Calculated properties

r²SCAN predicts that ZnCoRhMn (F-43m) (remark: doubtful) has a ΔE_f of -0.20 eV atom⁻¹.
r²SCAN predicts that CoNiCuAl (F-43m) (remark: doubtful: it includes the strain energy of another functional's geometry) has a ΔE_f of -0.21 eV atom⁻¹.
r2SCAN-L gives ZnMg2O3 (Cmmm) (remark: doubtful: it includes the strain energy of another functional's geometry) a ΔE_f of -2.43 eV atom⁻¹.
GGA-PBEsol gives AlNi2Pt3 (Cmmm) a ΔE_f of -0.45 eV atom⁻¹.
r2SCAN+D3(BJ) predicts that Ir2SnO6 (C2/m) has a ΔE_f of -0.98 eV atom⁻¹.
r2SCAN+SOC predicts that Ir4RuSc6 (Immm) has a ΔE_f of -0.95 eV atom⁻¹.
MS0 predicts that Al2CuAgSe4 (I-42m) (remark: doubtful: it includes the strain energy of another functional's geometry) has a ΔE_f of -0.65 eV atom⁻¹.
GGA-PBEsol predicts that Sr3V2O5H2 (Immm) (remark: not the ground state) has a ΔE_f of -2.18 eV atom⁻¹.
PET-MAD-S 1.6+D3(BJ) (machine-learned potential) predicts that InNa4Br5 (I4/m) has a ΔE_f of -1.72 eV atom⁻¹.
PET-OMat-S (machine-learned potential) gives Ir3RuNi2Ba3As6 (F222) a ΔE_f of -0.63 eV atom⁻¹.
MACE-MPA-0 (machine-learned potential) gives FePd4Pt4 (C2/m) a ΔE_f of -0.09 eV atom⁻¹.
r2SCAN+SOC predicts that Sr3NBi (P63/mmc) (remark: doubtful: it includes the strain energy of another functional's geometry) has a ΔE_f of -1.04 eV atom⁻¹.
rVV10 gives a sheet of ordered InSe0.75S0.25 (P2/m) (number of layers: 1) a ΔE_f of -0.44 eV atom⁻¹.
LDA gives HfSc2Mg (R-3m) (remark: doubtful: it includes the strain energy of another functional's geometry) a ΔE_f of 0.04 eV atom⁻¹.
BEEF-vdW gives MnFe3Pt2Al6 (I4mm) (remark: doubtful: it includes the strain energy of another functional's geometry) a ΔE_f of -0.53 eV atom⁻¹.
GGA-PBEsol predicts that KClF6 (R-3) has a ΔE_f of -1.29 eV atom⁻¹.
GGA-PBEsol predicts that PbSrBaF6 (Imm2) has a ΔE_f of -3.37 eV atom⁻¹.
PET-OMat-S (machine-learned potential) predicts that Ag2GeSSe2 (Cmc21) has a ΔE_f of -0.20 eV atom⁻¹.
r2SCAN+D3(BJ) predicts that a sheet of V2ZrHf2Se10 (C2/m) (number of layers: 1) has a ΔE_f of -1.13 eV atom⁻¹.
SevenNet-0 (machine-learned potential) predicts that Ag2SiTe3 (Cmc21) has a ΔE_f of -0.10 eV atom⁻¹.
PET-OMat-S (machine-learned potential) predicts that Fe5Ag3PtNi (Pmm2) has a ΔE_f of 0.21 eV atom⁻¹.
r²SCAN predicts that ordered Ba0.25Sr0.75RhCoSn2 (I4mm) has a ΔE_f of -0.36 eV atom⁻¹.
GGA-PBEsol gives MgCdPbHgSe4 (I-4) a ΔE_f of -0.54 eV atom⁻¹.
r²SCAN gives Mo3Ti4 (Cm) a ΔE_f of -0.09 eV atom⁻¹.
PET-OMAD-S (machine-learned potential) gives YSc2Hf3N6 (C2/m) a ΔE_f of -2.05 eV atom⁻¹.
MACE-MPA-0 (machine-learned potential) predicts that ordered Ba0.5Sr0.5S6 (C2) has a ΔE_f of -0.50 eV atom⁻¹.
GGA-PBEsol predicts that Zn2Au2MgSr (P-3m1) has a ΔE_f of -0.52 eV atom⁻¹.
HSE06 predicts that HgNa2Se2 (I4/mmm) has a ΔE_f of -0.84 eV atom⁻¹.
Experimentally, Bi2WO6 (Pca21) has a formation enthalpy of -1441 kJ/mol (oxide-melt solution calorimetry). GGA-PBEsol predicts that Bi2WO6 (bismuth tungsten oxide) (C2/m) has a ΔE_f of -1.78 eV atom⁻¹.
GAM gives Pb3ZnSTe3 (Amm2) (remark: doubtful: it relaxed to a cell whose proportions differ from the given one's by over 8%) a ΔE_f of -0.30 eV atom⁻¹.
r²SCAN predicts that Sc2Mn2CSi2 (I4/mmm) has a ΔE_f of -0.56 eV atom⁻¹.
SevenNet-0 (machine-learned potential) predicts that Al2ZnAu8 (P-1) has a ΔE_f of -0.25 eV atom⁻¹.